In experiments on InGaP2 (alloy, F-43m), the band gap is 1.9 eV (295 K). PBEsol+D3 gives chalcopyrite InGaP2 (I-42d) a theoretical minimum direct band gap of 1.137 eV.
LDA gives 1T-TiSe2 (P-3m1) a DOS within ~0.2 eV of EF of 0.321 states/eV per atom and a mean Fermi velocity ⟨vF⟩ of 4.525 10⁵ m/s.
optB88-vdW gives Sn3Zr3N8 (No. 44) a reciprocal of the direction-averaged inverse hole effective mass of 0.725 m_0.
PBE+D3(BJ) gives rutile SnO2 (P42/mnm) (-1% biaxial strain in the (001) plane) a total energy per atom referenced to zero strain of 2.127 meV atom⁻¹ and a mean in-plane stress σ∥ (positive = tensile) of -2.737 GPa.
RPBE+D3 gives wurtzite AlSb (No. 186) (under uniaxial strain of -0.75% in the [0001] direction) a softest optical mode frequency at q = 0 (negative if unstable) of 45.50 cm-1.
LDA gives Fe2Pt3Pd3 (Cmmm) (at 20 GPa) a magnetic moment per atom of 1.0 μB per atom.
r2SCAN gives Ru3Mo2 (No. 164) a theoretical Eg of 0.0 eV.
PBEsol predicts that TlCu2Se2O10 (No. 12) (remark: doubtful) has a magnetic moment per atom of 0.0 μB per atom.
SevenNet-l3i5 (machine-learned potential) predicts that MoTiGe2 (No. 187) has an atomic volume of 16 Å3/atom.
PBEsol gives a sheet of MoSSe (+1% biaxial strain in its plane) a softest optical mode frequency at q = 0 (negative if unstable) of 205.3 cm-1.
PBE+D3(BJ) predicts that Mo3TaS5Te3 (No. 6) has a DOS within ~0.4 eV of EF of 0.305 states/eV per atom.
PET-OMat-S (machine-learned potential) predicts that zeta-Fe2N-type W2C (under uniaxial strain of -1.6% in the [001] direction) has a softest optical mode frequency at q = 0 (negative if unstable) of 103.7 cm-1.
SevenNet-l3i5 (machine-learned potential) predicts that ordered GeZr0.5Ti0.5O3 (No. 25) (remark: without LO-TO splitting) has a highest-frequency Γ mode without LO–TO splitting of 861 cm-1.
r2SCAN predicts that TiZr5N6 (P-6m2) has a DOS within ~0.4 eV of EF of 0.286 states/eV per atom.
r2SCAN gives ZnSc3 (No. 221) a DOS within ~0.2 eV of EF of 1.246 states/eV per atom and a mean Fermi velocity ⟨vF⟩ of 1.977 10⁵ m/s.
PBEsol gives NiCoRu2 (No. 166) a magnetic moment per atom of 0.2 μB per atom.
PBEsol gives Ni2CoFe (No. 216) a DOS within ~0.2 eV of EF of 1.063 states/eV per atom, a mean Fermi velocity ⟨vF⟩ of 2.346 10⁵ m/s, a DOS spin polarization near EF of -69.96 % and a highest spin magnetic moment among all atomic sites of 2.663 Bohr magnetons.
PBEsol predicts that Ni6GeSi2 (No. 189) has a D_calc of 8.071 g cm⁻³, an average nearest-neighbor distance of 2.331 Å, a lattice constant a of 6.434 Å, a c-axis lattice parameter of 2.760 Å and a mean first-shell distance ⟨R⟩ for the Ni site of 2.517 Å.
PET-OMat-S (machine-learned potential) gives CePd2Ga2 (P4/nmm) (+0.75% biaxial strain in the (110) plane) a total energy per atom referenced to zero strain of 0.154 meV atom⁻¹ and a mean in-plane stress σ∥ (positive = tensile) of 0.173 GPa.
PBEsol predicts that AlScY2O6 (No. 187) ((0001) plane strained biaxially by +1%, remaining dimensions unchanged) has an average nearest-neighbor distance of 2.018 Å, a shortest Sc–neighbor distance in the first coordination shell of 2.046 Å and a distance from scandium to the furthest atom in its first coordination sphere of 2.063 Å.
PET-MAD-S 1.6 (machine-learned potential) predicts that InSc2Y3N6 (No. 156) has a C44 of 104.6 GPa, a Poisson's ratio (Voigt–Reuss–Hill average) of 0.220, a polycrystalline longitudinal elastic wave velocity vl of 7.377 km/s, a polycrystalline transverse sound velocity of 4.421 km/s and an elastic Debye temperature θD of 616.3 K.
Experimentally, unstrained Cu (fcc, Fm-3m) has a density of 8.95 g/cm³ (293 K). PBE gives Cu (Fm-3m) (+1.6% biaxial strain in the (001) plane) a D_calc of 8.690 g cm⁻³, an average nearest-neighbor distance of 2.563 Å, a shortest Cu–neighbor distance in the first coordination shell of 2.563 Å, a distance from copper to the furthest atom in its first coordination sphere of 2.616 Å and a strain component in the direction normal to (001) of -2.487 %.
PBE gives PbSiGe2 (No. 160) an atomic volume of 27 Å3/atom.
PBEsol gives MgGeSi2O7 (No. 5) (remark: doubtful) a reciprocal of the direction-averaged inverse hole effective mass of 2.801 m_0.